Simulation summary

With r2SCAN, we obtain for Sb3O4I in P4/mmm, no. 123 a mass per unit volume of 6.493 g/cm3, a mean nearest-neighbour distance of 2.381 Å, a lattice parameter a of 3.853 Å, a c-axis lattice parameter of 9.582 Å and an average distance from the Sb site to its first coordination shell of 2.297 Å.
With HSE06, we obtain for LaAlSe2 in Pmn21, no. 31 a volume per atom of 24 Å³ per atom.
With PBEsol, we obtain for ordered In0.4Ga0.6As0.8Sb0.2 in R3m, no. 160 an elastic modulus C44 of 25.94 GPa, a Poisson's ratio (Voigt–Reuss–Hill average) of 0.288, a calculated Vickers hardness (empirical relation) of 4.265 GPa, a polycrystalline longitudinal sound velocity of 4.162 km s⁻¹, a transverse sound velocity vt of the polycrystalline aggregate of 2.269 km s⁻¹ and an elastic-constant Debye temperature TD of 254.2 K.
With PBEsol, we obtain for MnMoAl in P4/nmm, no. 129 a bulk elastic modulus of 200 GPa.
Calculations on Heusler ZrRu2Sn (+1% biaxial strain in the (001) plane) with HSE06 yield a volume per atom of 17 Å³ per atom.
With r2SCAN, we obtain for BaHfAu2Ga2 in Amm2, no. 38 a volume per atom of 23 Å³ per atom.
With PBEsol, we obtain for Ir2RhCu in I-4m2, no. 119 a density of electronic states g(E) within roughly 0.2 eV on either side of the Fermi level of 1.009 states/eV per atom, an avg. Fermi velocity vF of 3.719 10⁵ m/s, an arithmetic mean of the Voigt and Reuss shear moduli of 140.8 GPa, a VRH-averaged elastic modulus E of 366.4 GPa, an elastic modulus C11 of 434.2 GPa and an elastic modulus C12 of 242.9 GPa.
Calculations on ordered Mg0.25Hg0.25Zn0.5S in P-4m2, no. 115 with HISS yield a CBM effective mass of 0.22 m₀.
With vdW-DF-cx, we obtain for MnPtBr6 in R-3, no. 148 a net magnetization of 0.0 μB per atom.
With PBEsol, we obtain for CdP2 in I4122, no. 98 (on the lattice of CdAs2) a calculated band-gap energy of 0.2 eV. When unstrained CdP2 (P43212) is measured, the band gap is 2.02 eV (single crystal, 293 K).
Calculations on Pt2Zn2Si in P-3m1 with SevenNet-0 (machine-learned potential) yield a bulk elastic modulus of 150 GPa.
With LDA, we obtain for CoInSi in P21/m, no. 11 (+3% biaxial strain in the (010) plane) a density of electronic states g(E) within roughly 0.2 eV on either side of the Fermi level of 0.540 states/eV per atom.
Calculations on NiAs-type PtBi in P63/mmc, no. 194 with r2SCAN yield a density of electronic states g(E) within roughly 0.4 eV on either side of the Fermi level of 0.474 states/eV per atom and an ω_max(Γ) of the simulation cell of 125.9 cm^-1.
With HSE06, we obtain for Ta3Li2 in I4/mmm, no. 139 (on the lattice of Ta3Cu2) a density of electronic states g(E) within roughly 0.2 eV on either side of the Fermi level of 0.471 states/eV per atom.
Calculations on ZnInGaSe4 in I-4, no. 82 with PBEsol (remark: doubtful) yield an orientationally averaged electronic relative permittivity εr,∞ of 8.252 and a long-wavelength refractive index n∞ averaged over polarisation directions of 2.873.
Calculations on LiSc2TaO6 in R3 (+2.25% biaxial strain in the (0001) plane) with r2SCAN+D3(BJ) yield a volume per atom of 12 Å³ per atom.